tetragonal Bi2Ca3Ba2O2 (space group P-4m2) was studied in WC, where its volume equals 28 Å³/atom.
Ca2BiSb2 (space group Immm) (+2.4% biaxial strain in the (100) plane) was studied in HSE, where its volume equals 31 Å³/atom.
rhombohedral Ni2PdCo (space group R3m) (ε_biax = +1.2% in the (0001) plane) was studied in HSE, where its volume equals 13 Å³/atom.
Within PET-OMat-S (machine-learned potential), orthorhombic IrGe2 (space group Pnnm) is found to have a volume of 18 Å³/atom.
Within SevenNet-l3i5 (machine-learned potential), hexagonal SnTi6Sb2 (space group P-62m) (remark: doubtful: it relaxed to a cell whose proportions differ from the given one's by over 8%) is found to have a volume of 19 Å³/atom.
Within SG4, tetragonal CuCo4Sc5 (space group P4/mmm) is found to have a volume of 15 Å³/atom.
Within r²SCAN, TaZrWSi6 (space group Fmm2) is found to have a volume of 15 Å³/atom.
cubic InAuLi2 (space group F-43m) was studied in HSE, where its volume equals 17 Å³/atom. Measurements on it find a volume of 16.90 Å³/atom (diffraction).
LaPtSi (space group I41md) (-1.5% biaxial strain in the (001) plane) was studied in HSE, where its volume equals 22 Å³/atom.
Within HISS, tetragonal SnAu2Ag2Sb (space group P4mm) is found to have a volume of 20 Å³/atom.
wurtzite boron monophosphide was studied in HISS, where its volume equals 11 Å³/atom. Experiment gives BP (F-43m) a volume of 11.68 Å³/atom (diffraction).
tetragonal Al2ZnW (space group I-4m2) (at 15 GPa) was studied in rMS-RPBEl, where its volume equals 13 Å³/atom.
Within GGA-PBEsol, tetragonal HgNa2SiTe4 (space group I-42m) is found to have a volume of 35 Å³/atom.
Within HSE, hexagonal AuPt4Ba (space group P-6m2) is found to have a volume of 20 Å³/atom.
Within PET-OMAD-S (machine-learned potential), tetragonal InCuY2 (space group P4/mmm) is found to have a volume of 23 Å³/atom.
Within PET-MAD-S 1.6 (machine-learned potential), trigonal GaIn2As2Sb (space group P3m1) (uniaxially strained by -1.6% along [0001]) is found to have a volume of 28 Å³/atom.
Within r2SCAN0, triclinic YCdRbBr3Cl3 (space group P1) is found to have a volume of 35 Å³/atom.
Within vdW-DF-cx, K2Li2SSe (space group P4mm) is found to have a volume of 23 Å³/atom.
Within PBEsol+D3(BJ), rhombohedral Al2NP (space group R3m) is found to have a volume of 15 Å³/atom.
monoclinic SbSBr (antimony sulfide bromide) (space group C2/m) was studied in HSE06+D3(BJ), where its volume equals 25 Å³/atom. Experiment gives SbSBr (Pnma) a volume of 26.18 Å³/atom (diffraction).
Within HISS, orthorhombic SnCdLi2Te2Se2 (space group Fmm2) is found to have a volume of 29 Å³/atom.
Ba3SnO (space group Imma) was studied in r²SCAN, where its volume equals 33 Å³/atom. Experiment gives Ba3SnO (Pm-3m) a volume of 32.34 Å³/atom (diffraction).
tetragonal In2CuPS2 (space group I-4m2) was studied in r²SCAN, where its volume equals 23 Å³/atom.
Within rVV10, monoclinic MoMgSe4 (space group C2/c) (ε_biax = +3% in the (010) plane) is found to have a volume of 26 Å³/atom.